formula, space group, case, measured, method, theoretical minimum vertical band gap [eV]
defect chalcopyrite CdAl2S4, I-4, under biaxial strain of -1.2% in the (110) plane, "unstrained CdAl2S4 (I-4): band gap 3.82 eV (single crystal, 295 K, transmittance and reflectance)", DFT (PBEsol), 2.840
WMo3S8, Imm2, "ε_biax = -1.5% in the (010) plane, all other strains zero", -, optB88-vdW, 1.477